Simulation summary

Formula & Space group & Theory & V/N [Å3/atom] & measured \\
\hline
Cu$_6$TlO$_8$I & Fm-3m & r²SCAN & 12.3 & - \\
BaNbO$_{16}$I$_5$ & Cc & r²SCAN & 15.8 & volume = 15.60 Å³/atom (293 K, diffraction) \\
CaY3Ir & P21/m & r²SCAN & 30.5 & - \\
Nb$_3$CoSe$_8$ & Pmm2 & r²SCAN+rVV10 & 21.3 & - \\
ScCd$_2$SbO$_6$ & R3 & r²SCAN & 12.2 & - \\
Ra3SrCa2Mo2O12 & P-4m2 & r²SCAN & 15.0 & - \\
Au$_2$AgMg$_3$YGd$_2$ & Amm2 & r²SCAN & 23.2 & - \\
W$_2$ZnLi$_2$O$_8$ & P-1 & r²SCAN & 10.4 & - \\
NaNb$_2$O$_8$P & P2$_1$2$_1$2$_1$ & r²SCAN & 13.5 & NaNb2O8P (P21): volume = 13.29 Å³/atom (diffraction) \\
Am$_2$O$_2$S & P-3m1 & r²SCAN & 17.9 & - \\
BaW2O6(TeO3) & Pnma & r²SCAN & 14.9 & volume = 14.80 Å³/atom (296 K, diffraction) \\
TiNbVIr & F-43m & r²SCAN & 14.9 & - \\